SrMgCu₂Cd₂ [P-3m1] by PET-OMAD-S (machine-learned potential) -> bulk modulus 44 GPa
Cs₃AuC₄N₄ [R3c] by HISS+SOC -> calculated energy band gap 5.88 eV
CsKLi₂ZrSe₄ [P2] by DFT (PBEsol) -> V/N 29.6 Å^3/atom
TaNb₂Mo₅ [I4/mmm] by hybrid DFT (HSE06) -> calculated energy band gap 0.00 eV
In2GaAl2As5 [I-4m2] by OFR2 -> formation enthalpy -0.41 eV/atom
S (sulfur) [P3₂21], +0.75% uniaxial strain along [0001] by PET-OMat-S+D3(BJ) (machine-learned potential) -> V/N 23.5 Å^3/atom [measured: unstrained S (Fddd): volume = 25.76 Å³/atom (298 K, diffraction)]
In₈P₃As₄Sb [Pm] by DFT (PBEsol) -> Debye temperature derived from elastic moduli 244.5 K
LaTeO₃F [P-1], -0.5% uniaxial strain along [100] by DFT (r2SCAN) -> softest optical mode frequency at q = 0 (negative if unstable) 39.15 cm⁻¹, mean clamped-ion dielectric constant 3.087, directionally averaged long-wavelength refractive index 1.757
BaB2SiTe6 [P1] by DFT (PBEsol) -> electron effective mass 0.46 m₀
C₂Si₃Ge₅ [R3m] by DFT (r2SCAN) (remark: without LO-TO splitting) -> highest optical phonon frequency at Γ 655 cm⁻¹
YScInN3 [P3m1], -2% biaxial strain in the (0001) plane by SCAN -> calculated energy band gap 1.38 eV
Rb₃Bi₃Te₂SSe₃ [Cm] by DFT (PBEsol) -> V/N 32.9 Å^3/atom
MgCdSSe [P3m1], at 1.5 GPa by DFT (PBEsol) -> ΔV/V_0 -2.553 %
Ag₂CuSbS₄ [I-42m] by PET-OMat-S (machine-learned potential) -> G_H 17.41 GPa, E_Hill 47.33 GPa, C11 66.82 GPa, C12 46.35 GPa, C13 50.85 GPa, C33 77.61 GPa
Ta₂MoCr [Fm-3m] by DFT (r2SCAN) -> bulk modulus 233 GPa
NaRbTa2S4 [P-3m1] by PET-MAD-S 1.6 (machine-learned potential) -> bulk modulus 76 GPa
Cs2SnClBr5 [I4mm] by SCAN -> calculated energy band gap 2.07 eV
FePtAl2 [P4/mmm] by hybrid DFT (HSE06) -> DOS within ~0.2 eV of E_F 0.172 states/eV per atom, average v_F 7.120 10⁵ m/s
BaSrRu₄Ge₂AsP [Amm2] by DFT (PBEsol) -> DOS within ~0.4 eV of E_F 0.465 states/eV per atom, G_H 57.82 GPa, E_Hill 140.8 GPa, highest Gamma-point phonon wavenumber of the calculated cell 388.2 cm⁻¹, excess enthalpy over a mechanical mixture of Amm2 Sr₂Ru₄Ge₂AsP and Amm2 Ba₂Ru₄Ge₂AsP 11.00 meV per atom, ν (Hill average) 0.218
NiAs-type magnesium selenide, -1.5% biaxial strain in the (0001) plane by DFT (r2SCAN) -> lattice constant a 3.783 Å, lattice parameter c 6.440 Å, density 4.296 g/cc, mean distance to the closest neighbouring atom 2.714 Å, min. Mg–1NN distance 2.714 Å, longest center-to-vertex distance in the Mg coordination polyhedron 2.714 Å [measured: unstrained MgSe (rock salt, Fm-3m): density = 4.21 g/cm³]
Sc₄GaN₅ [R-3m] by PET-MAD-S 1.6 (machine-learned potential) (remark: without LO-TO splitting) -> highest optical phonon frequency at Γ 693 cm⁻¹
RbK₂NaBr₄ [P2/m], +3% biaxial strain in the (001) plane by MACE-MPA-0 (machine-learned potential) -> V/N 37.6 Å^3/atom
Tl3VO4 [Imm2], +0.75% uniaxial strain along [100] by DFT (PBEsol) -> energy difference ΔE with respect to the unstrained lattice 0.162 meV per atom, uniaxial tensile stress (negative in compression) 0.362 GPa
IrRhPt₁₀ [C2/m] by HSE12 -> V/N 14.9 Å^3/atom
Zr₃Cu₂NiGa₃ [P-62m] by DFT-LDA -> calculated energy band gap 0.00 eV
Te₂Se [Pnnm] by PET-OMat-S+D3(BJ) (machine-learned potential) -> relative energy E_rel (reference: R3m structure) 69.17 meV per atom
Cu₂Zn₃ [P-3m1], on the lattice of Cu2Al3 by DFT (r2SCAN) -> 300 K lattice-scattering resistivity in the basal plane 9.499 μΩ·cm, c-axis electron-phonon resistivity at room temperature 10.54 μΩ·cm, EPC constant λ 0.628, electronic mean free path at room temperature 8.711 nm [measured: unstrained Cu0.4Zn0.6 (alloy, γ, I-43m): resistivity = 12 μΩ cm (298 K, approximate, read from composition curve)]
In₂Ga₆Se₇S [P3m1], -0.5% biaxial strain in the (0001) plane by CAM-B3LYP -> calculated energy band gap 4.10 eV
NaLiPd₃O₄ [Imm2] by hybrid DFT (HSE06) -> calculated energy band gap 1.88 eV
MoIr7 [Fm-3m] by SevenNet-0 (machine-learned potential) -> softest optical mode frequency at q = 0 (negative if unstable) 18.67 cm⁻¹
TiRhCuSi₂ [I-4m2], on the lattice of ZrRhCuSi2 by DFT (r2SCAN) -> ρ_0λ along c 12.93 10⁻¹⁶ Ω m²
ScAlN₂ [P3m1], at 10 GPa by G0W0+BSE -> index of refraction at 589 nm (excitons included) 2.394